r2SCAN meta-GGA run on ordered Ge₁.₅Si₁.₅N₄ in P-6, ε_biax = +2% in the (0001) plane (remark: without LO-TO splitting) finished: ω_max(Γ) = 964 cm^-1
DFT (PBEsol) run on ordered CdS₀.₅Te₀.₅ in P3m1, biaxially strained by +1.5% in the (0001) plane, cell otherwise fixed (remark: without LO-TO splitting) finished: ω_max(Γ) = 251 cm^-1
PW91 run on CdNSbSi in P3m1 (remark: without LO-TO splitting) finished: ω_max(Γ) = 827 cm^-1
r2SCAN+D3(BJ) run on zinc-blende ZnS in F-43m, +3% biaxial strain in the (001) plane (remark: without LO-TO splitting) finished: ω_max(Γ) = 274 cm^-1 [observed: unstrained ZnS (F-43m): highest zone-centre phonon = 277 cm⁻¹ (Raman scattering at room temperature)]
Tersoff (force field) run on ordered Ge₀.₇₅Si₀.₂₅ in P-3m1 (remark: without LO-TO splitting) finished: ω_max(Γ) = 429 cm^-1
EAM (force field) run on hcp magnesium, ε_biax = -0.8% in the (11-20) plane (remark: without LO-TO splitting) finished: ω_max(Γ) = 333 cm^-1 [observed: unstrained Mg (hcp, P63/mmc): highest zone-centre phonon = 7.23 THz (290 K, Γ3+ mode, from force-constant fit to measured phonon data)]
PET-MAD-S 1.6 (machine-learned potential) run on ordered Hf₀.₅Ti₀.₅O₂ in P2₁/c, +1% uniaxial deformation along [100] (remark: without LO-TO splitting) finished: ω_max(Γ) = 793 cm^-1
GFN1-xTB (tight binding) run on ordered Sn₀.₁₂₅Ge₀.₈₇₅ in Amm2 (remark: without LO-TO splitting) finished: ω_max(Γ) = 240 cm^-1 [observed: Sn0.125Ge0.875 (alloy, diamond cubic, biaxially strained, Fd-3m): highest zone-centre phonon = 295 cm⁻¹ (film, 125 K, Raman spectroscopy)]